{"formula": "NiSb2", "sg": "Pnnm", "xc": "r²SCAN", "volume [Å³/atom]": 21.1, "measured": "volume = 20.95 Å³/atom (diffraction)"}